Computed values

SrPdO3 [C2/m], (010) biaxial strain, ε = -1% / PET-OMAD-S (machine-learned potential) / energy relative to the unstrained cell: 1.706 meV/atom / mean in-plane stress, positive in tension: -2.136 GPa
Y2BiO2 [I4/mmm] / LDA (remark: without LO-TO splitting) / highest zone-center phonon frequency: 559 cm-1
Ba3CaSe4 [Cmmm] / evGW@r²SCAN / theoretical band gap: 3.56 eV
Al3TiRh4 [P4/mmm], on the lattice of Mg3TiRh4 / PBEsol / lowest optical phonon at the zone centre (negative if imaginary): 112.4 cm⁻¹
K2AuLiS2 [C2/m] / PBEsol (remark: without LO-TO splitting) / highest zone-center phonon frequency: 593 cm-1
half-Heusler ZrCoAs, (001) biaxial strain, ε = +1.2% / PBEsol / lowest optical phonon at the zone centre (negative if imaginary): 210.6 cm⁻¹ / mean lattice thermal conductivity at 300 K: 19.70 W/(m K) / lattice thermal conductivity across the c axis at 300 K: 19.43 W/(m K) / lattice thermal conductivity along the c axis at 300 K: 20.24 W/(m K) / mean lattice thermal conductivity at 300 K with a single isotope of each element: 20.31 W/(m K)
YPt2Ge2 [I4/mmm] / PBEsol / volume: 18.2 Å³/atom
Mg3HgS4 [P-43m], (110) biaxial strain, ε = +1% / r2SCAN / static dielectric constant: 8.7
AgHg2GaSe2S2 [Fmm2] / r2SCAN / volume: 25.4 Å³/atom
Ga4AlP2As3 [R3m] / HSE06 / lattice constant a: 3.957 Å / lattice constant c: 48.48 Å / density: 4.492 g/cm³ / mean distance to the nearest neighbour: 2.404 Å / shortest distance from P to its first shell of neighbours: 2.368 Å / longest distance from P to its first shell of neighbours: 2.404 Å
B2Al4P5As [P3m1], (0001) biaxial strain, ε = +0.75% / HSE06 / lattice constant a: 3.697 Å / lattice constant c: 18.35 Å / density: 2.748 g/cm³ / mean distance to the nearest neighbour: 2.202 Å / shortest distance from P to its first shell of neighbours: 1.970 Å / longest distance from P to its first shell of neighbours: 2.372 Å
orthorhombic-I ZrO2 [Pbca] / N12 / mean electronic relative permittivity: 5.377 / long-wavelength refractive index (mean over directions): 2.319; vs experiment: ZrO2 (phase not stated): refractive index 2.2 (average index); ZrO2 (tetragonal, P42/nmc): electronic permittivity 4.9 (average over directions)
Pt2CuAl [I4/mmm] / GAM / formation energy: -0.65 eV/atom
KNaSe6At2 [R3] / PET-MAD-S 1.6 (machine-learned potential) / volume: 40.0 Å³/atom
HfRuIrAl [F-43m] / PET-OMat-S (machine-learned potential) / formation energy: -0.95 eV/atom
SrCaTiPtO6 [I-4] / r2SCAN (remark: doubtful: two programs disagree under PBEsol) / hole mass (harmonic mean over directions): 1.935 m_e
HfRuCoAl [F-43m] / HLE17 / density of states within about 0.2 eV of the Fermi level: 0.143 states/eV per atom
KNaSnF6 [P312] / PBEsol / formation energy: -2.73 eV/atom
Co2HfSi2 [I4/mmm], external pressure of 6 GPa / PET-OMAD-S (machine-learned potential) / bulk modulus: 218 GPa
AgCuCdSnSeS3 [P1] / PBEsol (remark: without LO-TO splitting) / highest zone-center phonon frequency: 310 cm-1
HfS3 [P21/m], -3% uniaxial strain along [010] / r²SCAN+D3(BJ) / volume: 19.9 Å³/atom
CuAu-ordered CuInS2 [P-4m2], +0.5% biaxial strain in the (001) plane / HSE06 / lattice constant a: 3.968 Å / lattice constant c: 5.487 Å / density: 4.660 g/cm³ / mean distance to the nearest neighbour: 2.380 Å / shortest distance from Cu to its first shell of neighbours: 2.347 Å / longest distance from Cu to its first shell of neighbours: 2.347 Å; vs experiment: unstrained CuInS2 (chalcopyrite, I-42d): density 4.75 g/cm³; unstrained CuInS2 (P-4m2): a = 3.932, c = 5.498 Å (single crystal, single-crystal X-ray diffraction)
ScPd5Al4 [P4/mmm] / r2SCAN / formation energy: -0.91 eV/atom
AgIn4AlSe8 [P-42m] / optPBE-vdW / mean electron effective mass: 0.11 m_e